Simulation summary

When PbMgSn2SeS3 in Cm, monoclinic is calculated with PBEsol (remark: doubtful: the gap is so narrow that the bands may be inverted), the mean electron mass is 0.28 m_e.

In the lab, SrIr2B2 (Fddd) shows a = 10.723 Å (on the paper's own axes). When SrIr2B2 in Fddd (+3% biaxial strain in the (001) plane) is calculated with r2SCAN, the lattice constant a is 6.249 Å, the lattice constant b is 9.719 Å, the lattice constant c is 10.42 Å, the density is 10.37 g/cm³, the mean distance to the nearest neighbour is 2.317 Å and the shortest distance from B to its first shell of neighbours is 2.115 Å.

We ran PBEsol on Cs3RbCl4 in Im-3m, cubic and found that its mean electron mass is 0.38 m_e.

When Mg4CdHgSn2Se8 in Pm, monoclinic (on the lattice of Mg4CdHgZn2Se8) is calculated with r2SCAN, the mean distance to the nearest neighbour is 2.575 Å and the mean distance from the Sn site to its 4 nearest neighbours is 2.801 Å.

We ran r²SCAN+rVV10 on GeSb2Te4 in R3m (+2.25% shear strain between [1-100] and [0001]) and found that its energy relative to the unstrained cell is 0.721 meV/atom and its shear stress is 0.348 GPa.

When Mg3Y2Co2 in C2/m, monoclinic (+4.5% biaxial strain in the (010) plane) is calculated with PBEsol, the volume is 20.7 Å³/atom.

We ran HSE06+D3(BJ) on C14H16N2O6 in P-1, triclinic and found that its calculated smallest direct gap is 2.691 eV.

When VSi4C4Sn in Cm, monoclinic (on the lattice of PbSi4C4Sn) is calculated with PBEsol, the net moment is 0.10 μB/atom.

We ran r²SCAN+D4 on La2Cu2AlInGa4 in Pmm2, orthorhombic (+0.75% biaxial strain in the (100) plane) and found that its calculated band gap is 0.00 eV.

When SnPSe in Immm, orthorhombic is calculated with PET-OMat-S (machine-learned potential) (remark: without LO-TO splitting), the top optical phonon is 698 cm-1.

When BeTl2GeTe4 in I-42m (I-42m order with 33% unlike pairs) is calculated with r2SCAN, the density is 6.904 g/cm³, the mean distance to the nearest neighbour is 2.744 Å, the lattice constant a is 8.506 Å and the lattice constant c is 19.96 Å.

When Hf2Al2NbN5 in R-3m, rhombohedral is calculated with PET-OMat-S (machine-learned potential), the elastic constant C44 is 146.7 GPa, the Poisson's ratio (Hill average) is 0.283, the longitudinal speed of sound in a polycrystal is 6.646 km/s, the transverse speed of sound in a polycrystal is 3.657 km/s and the elastic Debye temperature is 556.1 K.

We ran HSE06 on RbNa2Au3BiP in R3m, rhombohedral and found that its volume is 26.6 Å³/atom.

When CrMn2Pt in Fm-3m, cubic (on the lattice of CrMn2Co) is calculated with MS-PBEl (remark: doubtful), the net moment is 1.46 μB/atom.

Experimentally, unstrained MgTe (wurtzite, P63mc) has a density of 3.85 g/cm³. We ran HSE06 on NiAs-type MgTe in P63/mmc, hexagonal (-1% uniaxial strain along [11-20]) and found that its lattice constant c is 6.839 Å, its density is 4.870 g/cm³, its mean distance to the nearest neighbour is 2.953 Å, its shortest distance from Te to its first shell of neighbours is 2.953 Å, its longest distance from Te to its first shell of neighbours is 2.970 Å and its mean transverse strain is 0.238 %.

When Ba2FePbN6 in P4/mmm, tetragonal is calculated with HSE06, the net moment is 0.34 μB/atom.

We ran RPA@r²SCAN on PdAuSn in R3m, rhombohedral and found that its energy of formation is -0.18 eV/atom.

We ran optPBE-vdW on Mn2W7 in P-3m1, trigonal and found that its net moment is 0.28 μB/atom.

Measurements on CO2 (solid, Pa-3) find a density of 1.563 g/cm³ (dry ice). We ran r²SCAN+D3(BJ) on CO2 in Cmce, orthorhombic and found that its lattice constant a is 5.317 Å, its lattice constant b is 4.770 Å, its lattice constant c is 6.419 Å, its density is 1.796 g/cm³ and its mean distance to the nearest neighbour is 1.167 Å.

When Sn3WN6 in Cmc21, orthorhombic is calculated with r2SCAN, the mean electron mass is 0.32 m_e.

We ran PBE0 on CdI2-type NiO2 (started as C2/m) and found that its calculated band gap is 3.01 eV.

We ran rev-vdW-DF2 on HfTe5 in Cmcm, orthorhombic (-4.5% uniaxial strain along [100]) and found that its energy relative to the unstrained cell is 15.29 meV/atom and its uniaxial stress, positive in tension is -3.386 GPa.

We ran r²SCAN-L on CaTlO6I in P312, trigonal and found that its mean electron mass is 0.42 m_e.

We ran PBEsol on NaUO4 in R-3m, rhombohedral (remark: without LO-TO splitting) and found that its top optical phonon is 738 cm-1.